Crystal, Space group, System, Theory, Remark, Result, experiment
cubic SrTiO3, Pm-3m, -, WC, -, calculated energy band gap 1.84 eV, "band gap 3.26 eV (an indirect gap, at a low temperature, by optical absorption, on a single crystal)"
WSeTe, -, "atomically thin sheet, ε_biax = +2.4% in plane", HSE06@PBE, doubtful, ionization energy 5.50 eV, -